According to PET-OMat-S (machine-learned potential), MnSe (manganese selenide) [P6_3/mmc, no. 194] (remark: not the ground state) has an atomic volume of 19.1 Å3/atom. In experiments on MnSe (P63mc), the volume is 24.70 Å³/atom (diffraction).
At the DFT (r2SCAN) level, intermetallic HfTiAu2 [C2/m, no. 12] (+2.4% uniaxial strain along [100]) shows an atomic volume of 18.3 Å3/atom.
According to GW (G0W0 from r²SCAN), Al2Se3 (aluminum selenide) [Pna2_1, no. 33] (+0.8% uniaxial strain along [100]) has a calculated VBM–CBM gap of 2.07 eV. In the lab, unstrained Al2Se3 (defect wurtzite, P63mc) shows a band gap of 3.1 eV (300 K).
At the DFT (r2SCAN) level, orthorhombic tridymite (SiO2) [C222_1, no. 20] (-1% uniaxial strain along [100]) shows a calculated minimum direct band gap of 6.314 eV. As measured, unstrained SiO2 (P42/mnm) has an optical gap of 8.75 eV (single crystal, 290 K, optical absorption threshold).